Simulation summary

[PBEsol+SOC] Fe3Cu3Sb2As in P-6 (remark: not the ground state): electronic density of states near the Fermi level (within about 0.2 eV) = 0.725 states/eV per atom, largest atomic spin magnetic moment = 2.606 μ_B, largest orbital moment magnitude on any atom = 0.090 μ_B
[r2SCAN-L] Sr2N2Cl in C2/c, -2% biaxial strain in the (001) plane: electronic density of states near the Fermi level (within about 0.2 eV) = 0.456 states/eV per atom
[HSE06 hybrid DFT] monoclinic Zn2CdHgS3Se in Pm: calculated band gap = 1.53 eV
[vdW-DF3-opt1] WSi5C6 in P3m1: volume = 10.9 Å³ per atom
[DFT (PBEsol)] rhombohedral YAlH6 in R-3m: volume = 8.3 Å³ per atom
[HISS] monoclinic Cr4Al in C2/m: volume = 11.5 Å³ per atom
[DFT (PBEsol)] monoclinic CaCdZnTe2Se in C2: ΔHf = -0.74 eV atom⁻¹
[HSE06+D3(BJ)] InGaSSe in Cm, -2.25% biaxial strain in the (001) plane: calculated band gap = 2.17 eV
[DFT (PBEsol)] hexagonal scandium disilicide in P6/mmm: volume = 16.4 Å³ per atom; vs expt.: volume 14.97 Å³/atom (diffraction)
[r2SCAN meta-GGA] tetragonal RuAl2 in I4/mmm, [110] axis strained uniaxially by -1.5%: mean ε_trans = 0.361 %
[DFT-LDA] monoclinic Ni9Cu2Ag in C2/m: total magnetic moment per atom = 0.38 μB/atom
[MS-PBEl] monoclinic La2Fe2Al2C in C2/m: electronic density of states near the Fermi level (within about 0.2 eV) = 0.642 states/eV per atom
[DFT (PBEsol)] trigonal YAgSe2 in P3m1: ΔHf = -1.20 eV atom⁻¹
[PET-MAD-S 1.6 (machine-learned potential)] orthorhombic BaHgSe2 in Amm2, [100] axis strained uniaxially by +2%: volume = 32.3 Å³ per atom; vs expt.: unstrained BaHgSe2 (Pmc21): volume 30.76 Å³/atom (153 K, diffraction)
[LDA (VWN)] hexagonal Mn3Ge in P63/mmc, +0.8% biaxial strain in the (0001) plane: electronic density of states near the Fermi level (within about 0.2 eV) = 1.417 states/eV per atom, spin polarization near the Fermi level = -6.46 %, largest atomic spin magnetic moment = 2.785 μ_B; vs expt.: unstrained Mn3Ge (D0_19, P63/mmc): ordered moment 2.4 μB (for Mn, 77 K, composition Mn3.4Ge)
[r2SCAN meta-GGA] Nb6VZn in I4/mmm (remark: doubtful): 300 K lattice-scattering resistivity in the basal plane = 57.06 micro-ohm cm, phonon-limited resistivity along the c axis at 300 K = 135.6 micro-ohm cm, λep = 1.390, electron mean free path at 300 K = 1.324 nm
[DFT-LDA] cubic manganese aluminum in Pm-3m: electronic density of states near the Fermi level (within about 0.2 eV) = 1.088 states/eV per atom, Fermi velocity averaged over the Fermi surface = 2.745 10⁵ m/s, spin polarization near the Fermi level = -82.47 %, largest atomic spin magnetic moment = 1.732 μ_B; vs expt.: MnAl (τ, P4/mmm): ordered moment 1.94 μB (for Mn)
[HSE06 hybrid DFT] CaScAs in P4/nmm: volume = 23.5 Å³ per atom
[DFT-LDA] D019 WCo3 in P63/mmc: total magnetic moment per atom = 0.11 μB/atom
[DFT (PBEsol)] tetragonal ZrTiAs in I4/mmm, at 10 GPa: electronic density of states near the Fermi level (within about 0.2 eV) = 0.524 states/eV per atom
[HSE06 hybrid DFT] orthorhombic Ge3Si7 in Imm2, at the lattice parameters of Sn3Si7: calculated Eg^dir = 1.150 eV
[PET-OMAD-S (machine-learned potential)] orthorhombic Hg6STe5 in C222: ΔHf = -0.13 eV atom⁻¹
[HSE06+D3(BJ)] HfSnSe2Te2 in P-3m1, -3.6% uniaxial strain along [0001]: lowest q = 0 optical phonon frequency ν_opt (minus sign if imaginary) = 35.70 cm-1
[DFT (PBEsol)] monoclinic Nb4AsP3 in C2, +1.5% biaxial (001) strain at constant perpendicular cell length (remark: without LO-TO splitting): highest-frequency Γ mode without LO–TO splitting = 384 cm-1
[DFT (PBEsol)] orthorhombic Nb3B4 in Immm, -2.4% biaxial (100) strain at constant perpendicular cell length: electronic density of states near the Fermi level (within about 0.2 eV) = 0.270 states/eV per atom, energy difference ΔE with respect to the unstrained lattice = 28.04 meV/atom, ⟨σ∥⟩ (tension positive) = -19.30 GPa
[HSE06 hybrid DFT] orthorhombic zinc silicon nitride in Pna21, (001) plane strained biaxially by -0.5%: calculated band gap = 4.98 eV
[DFT (PBEsol)] orthorhombic TiRu7 in Cmm2: electrical resistivity at 300 K = 26.1 micro-ohm cm
[DFT (PBEsol)] cubic K2TiNbO6 in Fm-3m: lowest q = 0 optical phonon frequency ν_opt (minus sign if imaginary) = -95.85 cm-1
[HSE06 hybrid DFT] FePbF6 in Fm-3m (remark: doubtful: it includes the strain energy of another functional's geometry): ΔHf = -2.33 eV atom⁻¹
[r2SCAN0] trigonal Cd3Hg2Zn3S8 in P3m1, (0001) plane strained biaxially by -3%: calculated Eg^dir = 2.416 eV
[r2SCAN meta-GGA] orthorhombic Ti3NbPd8 in Immm: volume = 15.4 Å³ per atom
[PET-OMat-S (machine-learned potential)] tetragonal ZnTaN2 in P4/mmm: ΔHf = -0.50 eV atom⁻¹